Simulation summary

| Crystal | Symmetry | System | Functional | Remark | Bulk modulus B [GPa] | experiment |
|---|---|---|---|---|---|---|
| trigonal GeSi | P3m1 | - | PET-MAD-S 1.6 (machine-learned potential) | - | 79 | - |
| monoclinic MnNi2Pt | P2/m | - | SevenNet-0 (machine-learned potential) | - | 164 | - |
| rock salt SSn | Fm-3m | - | DFT (PBEsol) | - | 62 | SSn (alpha): bulk modulus 36.6 GPa |
| cubic Pd | Fd-3m | - | MEAM (force field) | - | 160 | Pd (Fm-3m): bulk modulus 180.8 GPa (300 K) |
| monoclinic Mo2VZr | P2/m | - | DFT (PBEsol) | - | 192 | - |
| orthorhombic AsGaIn2Sb2 | Imm2 | - | DFT (PBEsol) | - | 49 | - |
| WMoO6 | P21 | - | SevenNet-l3i5 (machine-learned potential) | - | 53 | - |
| PtIrSi | F-43m | - | SevenNet-l3i5 (machine-learned potential) | - | 233 | - |
| tetragonal Cu2HgNi | P4/mmm | - | DFT-LDA | - | 178 | - |
| GaP | F-43m | on the lattice of InP | RPBE | - | 17 | unstrained GaP (zincblende, F-43m): bulk modulus 88.7 GPa |
| monoclinic CoIrNi6Si8 | Pm | - | MACE-MPA-0 (machine-learned potential) | - | 172 | - |
| tetragonal GaNbO4 | I-4m2 | - | DFT (PBEsol) | - | 180 | - |
| orthorhombic AsCr4LiO8 | Imm2 | - | SevenNet-0 (machine-learned potential) | doubtful | 135 | - |
| tetragonal AsBiGa2 | P-4m2 | - | DFT (PBEsol) | doubtful: the cell is unstable against strain in DFT | 53 | - |
| trigonal CdHgSSe | P3m1 | - | DFT (PBE) | - | 47 | - |
| rock salt LaTe | Fm-3m | - | CHGNet 0.3.0 (machine-learned potential) | - | 53 | bulk modulus 55 GPa |